Calculated properties

When Ir2AlInO8 (space group P-1) is calculated with MACE-MPA-0 (machine-learned potential), the shear modulus (Hill average) is 74.05 GPa, the Young's modulus (Hill average) is 196.2 GPa, the highest zone-centre vibration of the computed cell is 656.6 cm⁻¹, the energy of mixing from IrInO4 and IrAlO4 in the P21/c structure is 22.17 meV/atom, the Poisson's ratio (Hill average) is 0.325 and the longitudinal speed of sound in a polycrystal is 5.942 km/s.
We ran optB88-vdW on Cl2I2In2RbTl (space group P2/m) and found that its shear modulus (Hill average) is 6.13 GPa, its Young's modulus (Hill average) is 16.42 GPa, its Poisson's ratio (Hill average) is 0.340, its longitudinal speed of sound in a polycrystal is 2.412 km/s, its transverse speed of sound in a polycrystal is 1.189 km/s and its elastic Debye temperature is 115.8 K.
When YBiO4 (space group C2/c) is calculated with MACE-MPA-0+D3(BJ) (machine-learned potential), the shear modulus (Hill average) is 54.40 GPa, the Young's modulus (Hill average) is 142.7 GPa, the Poisson's ratio (Hill average) is 0.312, the longitudinal speed of sound in a polycrystal is 5.176 km/s, the transverse speed of sound in a polycrystal is 2.707 km/s and the elastic Debye temperature is 378.7 K.
When CuOSSc (space group R-3m) is calculated with MACE-MPA-0+D3(BJ) (machine-learned potential), the shear modulus (Hill average) is 56.76 GPa, the Young's modulus (Hill average) is 148.2 GPa, the elastic constant C11 is 208.2 GPa, the elastic constant C12 is 118.1 GPa, the elastic constant C13 is 80.63 GPa and the elastic constant C33 is 179.5 GPa.
When As4CdGePbZn (space group I-4) is calculated with PET-OMAD-S (machine-learned potential), the shear modulus (Hill average) is 23.88 GPa, the Young's modulus (Hill average) is 62.58 GPa, the elastic constant C11 is 74.96 GPa, the elastic constant C12 is 45.46 GPa, the elastic constant C13 is 43.77 GPa and the elastic constant C33 is 78.71 GPa.
When Hg8S6TeSe (space group Pm) is calculated with Stillinger-Weber (force field), the shear modulus (Hill average) is 21.85 GPa, the Young's modulus (Hill average) is 58.68 GPa, the highest zone-centre vibration of the computed cell is 346.1 cm⁻¹, the energy of mixing from Hg4S3Se and Hg4S3Te in the Pmn21 structure is 1.532 meV/atom, the Poisson's ratio (Hill average) is 0.343 and the longitudinal speed of sound in a polycrystal is 3.408 km/s.
We ran MACE-MPA-0 (machine-learned potential) on N3OZr12 (space group P312) and found that its shear modulus (Hill average) is 49.99 GPa, its Young's modulus (Hill average) is 132.5 GPa, its highest zone-centre vibration of the computed cell is 453.9 cm⁻¹, its energy of mixing from Zr3O and Zr3N in the P-31c structure is 1.242 meV/atom, its Poisson's ratio (Hill average) is 0.326 and its longitudinal speed of sound in a polycrystal is 5.424 km/s.
When BaV2F6 (space group P-31m) is calculated with SevenNet-l3i5 (machine-learned potential) (remark: not the ground state), the shear modulus (Hill average) is 19.58 GPa, the Young's modulus (Hill average) is 53.11 GPa, the elastic constant C11 is 83.41 GPa, the elastic constant C12 is 49.22 GPa, the elastic constant C13 is 50.72 GPa and the elastic constant C33 is 85.65 GPa.
When As5In6P (space group P31m) is calculated with DFT (PBEsol), the shear modulus (Hill average) is 26.12 GPa, the Young's modulus (Hill average) is 67.97 GPa, the highest zone-centre vibration of the computed cell is 304.1 cm⁻¹, the energy of mixing from InP and InAs in the P63mc structure is 1.795 meV/atom, the Poisson's ratio (Hill average) is 0.301 and the Vickers hardness (empirical estimate) is 3.945 GPa.
When Co5TaTi6 (space group Immm) is calculated with DFT (r2SCAN) (remark: doubtful), the shear modulus (Hill average) is 76.28 GPa, the Young's modulus (Hill average) is 195.8 GPa, the Poisson's ratio (Hill average) is 0.283, the longitudinal speed of sound in a polycrystal is 5.774 km/s, the transverse speed of sound in a polycrystal is 3.174 km/s and the elastic Debye temperature is 437.6 K.
We ran MACE-MPA-0 (machine-learned potential) on O5Sr2Zn3 (space group Immm) and found that its shear modulus (Hill average) is 51.95 GPa, its Young's modulus (Hill average) is 133.9 GPa, its Poisson's ratio (Hill average) is 0.289, its longitudinal speed of sound in a polycrystal is 5.588 km/s, its transverse speed of sound in a polycrystal is 3.045 km/s and its elastic Debye temperature is 426.0 K.
We ran SevenNet-l3i5 (machine-learned potential) on Ge2PdZr2 (space group P4/mbm) and found that its shear modulus (Hill average) is 50.46 GPa, its Young's modulus (Hill average) is 133.8 GPa, its elastic constant C11 is 170.1 GPa, its elastic constant C12 is 93.76 GPa, its elastic constant C13 is 110.9 GPa and its elastic constant C33 is 187.3 GPa.
We ran MACE-MPA-0 (machine-learned potential) on Cu4GeS6Si (space group P1) and found that its shear modulus (Hill average) is 29.76 GPa, its Young's modulus (Hill average) is 78.48 GPa, its highest zone-centre vibration of the computed cell is 483.0 cm⁻¹, its energy of mixing from Cu2SiS3 and Cu2GeS3 in the Cc structure is 0.053 meV/atom, its Poisson's ratio (Hill average) is 0.319 and its longitudinal speed of sound in a polycrystal is 5.186 km/s.
We ran rVV10 on Cu2HfSe3 (space group P2_1/m) and found that its shear modulus (Hill average) is 16.70 GPa, its Young's modulus (Hill average) is 43.05 GPa and its Poisson's ratio (Hill average) is 0.289.
When Hf2RuSi2 (space group P4/mbm) is calculated with MACE-MPA-0 (machine-learned potential), the shear modulus (Hill average) is 76.60 GPa, the Young's modulus (Hill average) is 200.1 GPa, the elastic constant C11 is 229.7 GPa, the elastic constant C12 is 163.9 GPa, the elastic constant C13 is 134.7 GPa and the elastic constant C33 is 227.9 GPa.
When Ga2IrSc (space group P2_1/m) is calculated with PET-OMAD-S (machine-learned potential), the shear modulus (Hill average) is 37.03 GPa, the Young's modulus (Hill average) is 100.7 GPa, the Poisson's ratio (Hill average) is 0.360, the longitudinal speed of sound in a polycrystal is 4.214 km/s, the transverse speed of sound in a polycrystal is 1.969 km/s and the elastic Debye temperature is 259.9 K.
When Rh3Cu3Ag (space group Cmcm) is calculated with MACE-MPA-0 (machine-learned potential), the shear modulus (Hill average) is 58.28 GPa, the Young's modulus (Hill average) is 154.5 GPa, the highest zone-centre vibration of the computed cell is 213.6 cm⁻¹, the energy of mixing from Rh3Cu4 and Rh3Ag4 in the I4/mmm structure is 26.40 meV/atom, the Poisson's ratio (Hill average) is 0.326 and the longitudinal speed of sound in a polycrystal is 4.659 km/s.
We ran PET-OMat-S+D3(BJ) (machine-learned potential) on AuBr3K (space group C2/m) and found that its shear modulus (Hill average) is 5.62 GPa, its Young's modulus (Hill average) is 15.08 GPa, its Poisson's ratio (Hill average) is 0.341, its longitudinal speed of sound in a polycrystal is 2.166 km/s, its transverse speed of sound in a polycrystal is 1.064 km/s and its elastic Debye temperature is 112.3 K.
We ran PET-MAD-S 1.6 (machine-learned potential) on ZrPd2Au (space group I4/mmm) and found that its shear modulus (Hill average) is 52.26 GPa, its Young's modulus (Hill average) is 139.4 GPa, its elastic constant C11 is 182.7 GPa, its elastic constant C12 is 131.7 GPa, its elastic constant C13 is 107.2 GPa and its elastic constant C33 is 201.0 GPa.
We ran PET-OMat-S (machine-learned potential) on CoGa3Hf3 (space group C2/m) and found that its shear modulus (Hill average) is 59.18 GPa, its Young's modulus (Hill average) is 153.7 GPa, its Poisson's ratio (Hill average) is 0.298, its longitudinal speed of sound in a polycrystal is 4.347 km/s, its transverse speed of sound in a polycrystal is 2.330 km/s and its elastic Debye temperature is 298.4 K.
We ran PET-OMat-S (machine-learned potential) on GaLa2NiSi2 (space group Imm2) and found that its shear modulus (Hill average) is 42.42 GPa, its Young's modulus (Hill average) is 108.6 GPa, its Poisson's ratio (Hill average) is 0.280, its longitudinal speed of sound in a polycrystal is 4.838 km/s, its transverse speed of sound in a polycrystal is 2.673 km/s and its elastic Debye temperature is 318.6 K.
We ran PET-OMat-S (machine-learned potential) on Co3Cu4Ni (space group P3m1) and found that its shear modulus (Hill average) is 66.82 GPa, its Young's modulus (Hill average) is 176.9 GPa, its elastic constant C11 is 278.4 GPa, its elastic constant C12 is 145.9 GPa, its elastic constant C13 is 91.33 GPa and its elastic constant C33 is 294.2 GPa.
We ran DFT (r2SCAN) on Cu3Nb2O8 (space group P-1) (remark: not the ground state) and found that its shear modulus (Hill average) is 53.35 GPa, its Young's modulus (Hill average) is 139.0 GPa, its largest spin moment on one atom is 0.681 μB, its Poisson's ratio (Hill average) is 0.303, its longitudinal speed of sound in a polycrystal is 5.806 km/s and its transverse speed of sound in a polycrystal is 3.089 km/s. When Cu3Nb2O8 (P-1) is measured, the ordered moment is 0.69 μB (triclinic, polar helicoidal magnetic phase, powder, for Cu, 1.6 K).
We ran DFT (PBEsol) on Pb3CdS2Te2 (space group Pm) and found that its shear modulus (Hill average) is 21.77 GPa, its Young's modulus (Hill average) is 56.79 GPa and its Poisson's ratio (Hill average) is 0.304.